DFT results

compound, space group, system, method, remark, result, experiment
Co₂ZrSi₂, I4/mmm, -2.25% uniaxial strain along [110], SevenNet-0 (machine-learned potential), -, volume 13.5 Å³ per atom, -
HfWO₅, I4mm, -, PBE, doubtful, hole mass (harmonic mean over directions) 1.553 m_e, -
ordered In₀.₇₅Ga₀.₂₅Se₀.₇₅S₀.₂₅, P3m1, +1.6% biaxial strain in the (0001) plane, LDA, -, "energy relative to the unstrained cell 3.806 meV/atom; mean in-plane stress, positive in tension 1.349 GPa", -
Ba3Hf2Te7, I4/mmm, -, PET-MAD-S 1.6 (machine-learned potential), without LO-TO splitting, highest zone-center phonon frequency 167 cm⁻¹, -
FeSbI, Pmn2₁, -, r2SCAN, -, bulk modulus 71 GPa, -
CsAlSiO₄, Pna2₁, -, PBEsol, -, lattice constant a 8.987 Å; lattice constant b 9.376 Å; lattice constant c 5.407 Å; density 3.673 g/cm³; mean distance to the nearest neighbour 1.845 Å, "a = 8.875, b = 9.414, c = 5.435 Å (single crystal, single-crystal X-ray diffraction, on the paper's own axes)"
Cd4HgTe5, P3m1, -, Stillinger-Weber (force field), -, lowest optical phonon at the zone centre (negative if imaginary) 14.31 cm⁻¹, -
Sn2C3Si3, P3m1, -, MACE-MPA-0 (machine-learned potential), -, elastic constant C44 23.62 GPa, -
SnSi₂O₆, C2/c, -1% biaxial strain in the (100) plane, rigid-ion Morse (force field), -, "energy relative to the unstrained cell 2.072 meV/atom; mean in-plane stress, positive in tension -2.730 GPa", -
SnBi₂Sb₂Te₇, P3̄m1, at 1.5 GPa, PBE+D3(BJ), -, lattice constant a 4.309 Å; lattice constant c 23.30 Å; density 7.416 g/cm³; mean distance to the nearest neighbour 3.053 Å; shortest distance from Te to its first shell of neighbours 3.004 Å; longest distance from Te to its first shell of neighbours 3.220 Å, -
Sr2ScNbO6, Pmm2, -, PBEsol, doubtful, hole mass (harmonic mean over directions) 1.454 m_e, -
ordered Ga₀.₆₂₅Al₀.₃₇₅As₀.₅Sb₀.₅, Cm, +2% uniaxial strain along [100], LDA, -, volume 25.3 Å³ per atom, -
antiperovskite Mn₃GaC, -, -, PBE, -, density of states within about 0.2 eV of the Fermi level 0.755 states/eV per atom; spin polarisation near the Fermi level -39.39 %; largest spin moment on one atom 1.391 μB, "ordered moment = 1.8 μB (for Mn, neutron diffraction)"
ordered InP₀.₂As₀.₈, R3m, +3.38% shear strain between [11-20] and [1-100], PBEsol, -, mean distance to the nearest neighbour 2.600 Å; shortest distance from As to its first shell of neighbours 2.616 Å; longest distance from As to its first shell of neighbours 2.639 Å, -
ScTeCl, -, 2D form, PBEsol, -, ionization potential 6.97 eV, -
LaZn₂, P6/mmm, +2.25% shear strain between [1-100] and [0001], PET-OMat-S (machine-learned potential), -, energy relative to the unstrained cell 0.418 meV/atom; shear stress 0.265 GPa, -
HfZrTiSe₆, -, 2D form, HSE06, "doubtful: the step to a band edge, which was taken from another method's bands, may not hold here", calculated band gap 0.73 eV, -
ZrSnSe₄, P3̄m1, +2% biaxial strain in the (0001) plane, PBE0, -, calculated smallest direct gap 2.436 eV, -
MgWO4, I41/amd, -, r2SCAN, -, hole mass (harmonic mean over directions) 3.302 m_e, -
elpasolite Cs2LiYCl6, Fm-3m, -, r2SCAN, -, lowest optical phonon at the zone centre (negative if imaginary) 49.70 cm⁻¹; mean electronic relative permittivity 2.809; long-wavelength refractive index (mean over directions) 1.676; birefringence (extraordinary less ordinary index) 0.000, refractive index = 1.81 (at 305 nm)
CdS, P63/mmc, +3% biaxial strain in the (11-20) plane, GW (G0W0 from PBE), -, calculated band gap 0.84 eV, unstrained CdS (β): band gap = 2.5 eV (single crystal)
AsNbSe₄, Cmmm, -, PBE, -, density 5.320 g/cm³; mean distance to the nearest neighbour 2.594 Å; lattice constant a 8.920 Å; lattice constant b 9.113 Å; lattice constant c 3.715 Å; mean distance from the As site to its 6 nearest neighbours 2.678 Å, -
HfZrTi2O8, Cm, -3% uniaxial strain along [010], HSE06, -, calculated band gap 5.10 eV, -
Pt6ZnSn, P4/mmm, -1.2% uniaxial strain along [001], PBEsol, -, volume 15.3 Å³ per atom, -
ordered Ta₁.₅Nb₁.₅Pb, R32, -1.2% biaxial strain in the (0001) plane, PBE, -, volume 19.4 Å³ per atom, -
Mn₅Al₂B₂C, R3̄m, -, PBE, -, formation energy -0.17 eV per atom, -
ordered GeS₀.₂₅Se₀.₅Te₀.₂₅, Pm, -, rev-vdW-DF2, -, lattice constant a 4.450 Å; lattice constant b 3.919 Å; lattice constant c 11.07 Å; density 5.231 g/cm³; mean distance to the nearest neighbour 2.560 Å; β of the conventional cell 90.64 °, -
germanium monosulfide, R3m, +1% uniaxial strain along [0001], PBEsol, -, "energy relative to the unstrained cell 0.196 meV/atom; uniaxial stress, positive in tension 0.470 GPa", -
NiCuSbAs, P3m1, -, PET-OMat-S (machine-learned potential), -, elastic constant C44 22.92 GPa; Poisson's ratio (Hill average) 0.368; longitudinal speed of sound in a polycrystal 4.215 km/s; transverse speed of sound in a polycrystal 1.928 km/s; elastic Debye temperature 251.1 K, -
magnesium germanium nitride, I4̄2d, -, LAK, -, volume 12.0 Å³ per atom, -
anatase hafnium dioxide, -, -, MACE-MPA-0 (machine-learned potential), -, energy relative to the fluorite structure -68.21 meV/atom, -
Hg4SSeTe2, P3m1, -, PBE, -, volume 32.8 Å³ per atom, -